C40 TaGe₂; r2SCAN; N(E) within ~0.2 eV of E_F: 0.354 states/eV per atom
orthorhombic NbTa₂MoC₄ in No. 25, at p = 5 GPa; LDA; N(E) within ~0.2 eV of E_F: 0.604 states/eV per atom
rhombohedral GaInN₂ in No. 160; PBEsol; a-axis lattice constant: 3.350 Å; unit-cell edge length c: 16.55 Å; crystal density: 6.583 g/cm^3; nearest-neighbor distance averaged over all atoms: 1.992 Å; shortest center-to-vertex distance in the N coordination polyhedron: 1.919 Å; distance from nitrogen to the furthest atom in its first coordination sphere: 2.167 Å
cubic FeCo in No. 221; r2SCAN; magnetic moment: 2.41 μ_B/atom [observed: saturation moment per atom = 2.35 μB (CuZn type, 0 K, ordered state)]
tetragonal Zn₄MgO₅ in No. 119, -1.5% [001] uniaxial strain; PBEsol; cell volume per atom: 11.8 Å³ per atom
orthorhombic Sn₃GeO₈ in No. 71, (100) plane strained biaxially by +1%; r2SCAN; cell volume per atom: 11.6 Å³ per atom
BiTeI, 2D sheet, strained +2% along both in-plane axes; PBE+rVV10L (remark: doubtful); CBM depth below vacuum: 4.64 eV
tetragonal Sn₅MgO₆ in No. 99, biaxially strained by +1.5% in the (001) plane, cell otherwise fixed; vdW-DF-cx; directional harmonic mean hole mass ⟨1/m_h*⟩⁻¹: 1.734 m0
rock-salt ScSe in No. 225, +1.6% [111] uniaxial strain; WC; theoretical bandgap: 0.00 eV
tetragonal Ti₂HfSr₃O₉ in No. 123, +4.5% shear, axes [100] and [001]; PBE (remark: doubtful: the cell may not be fully relaxed); nearest-neighbor distance averaged over all atoms: 2.128 Å
tetragonal AuHf₂ in No. 139, (001) plane strained biaxially by -0.75%; PBE; N(E) within ~0.2 eV of E_F: 0.360 states/eV per atom; mean Fermi speed: 5.006 10⁵ m/s; strain energy: 1.132 meV atom⁻¹; mean in-plane stress (negative in compression): -1.147 GPa
α-PtO₂ in No. 186, uniaxially strained by -3% along [11̄00], zero transverse strain; PBE+D3(BJ); nearest-neighbor distance averaged over all atoms: 2.027 Å; shortest center-to-vertex distance in the Pt coordination polyhedron: 2.026 Å; distance from platinum to the furthest atom in its first coordination sphere: 2.039 Å
farringtonite Mg₃P₂O₈; PET-MAD-S 1.6 (machine-learned potential); cell volume per atom: 12.2 Å³ per atom [observed: volume = 12.18 Å³/atom (diffraction)]
monoclinic Al₃In₅P₇As in No. 8, (001) plane strained biaxially by -3%; WC; theoretical bandgap: 1.16 eV
trigonal V₂SrAs₂ in No. 164; MACE-MPA-0 (machine-learned potential); K_0: 62 GPa
orthorhombic MoW in No. 67; r2SCAN; distance from molybdenum to the furthest atom in its first coordination sphere: 2.741 Å
MnFePd3Ni3 in Amm2, +1.5% uniaxial strain along [010]; PBE; N(E) within ~0.2 eV of E_F: 0.705 states/eV per atom; spin polarization near the Fermi level: -50.00 %; maximum spin magnetic moment on a single atom: 3.689 μB; strain energy: 1.327 meV atom⁻¹; uniaxial stress σ (positive in tension): 2.122 GPa
orthorhombic ScB₇N₈ in No. 38; rev-vdW-DF2; theoretical direct band gap: 1.835 eV
γ′-Fe₄C in No. 221, (001) plane strained biaxially by +3%; PBE; cell volume per atom: 11.0 Å³ per atom
HfTaO4 in P21/c; PBE; ΔH_f: -3.00 eV per atom
cubic perovskite AgNiF₃; MACE-MPA-0 (machine-learned potential); K_0: 97 GPa
trigonal GaInCu₂O₄ in No. 164, +2% [0001] uniaxial strain; GW (G0W0 from PBEsol); theoretical bandgap: 1.43 eV
V5Ge3 in I4/mcm; PBEsol; theoretical bandgap: 0.00 eV [observed: band gap = 0 eV (metallic, no gap)]
rutile NiF₂; RPBE (remark: not the ground state); cell volume per atom: 12.2 Å³ per atom [observed: volume = 11.11 Å³/atom (diffraction)]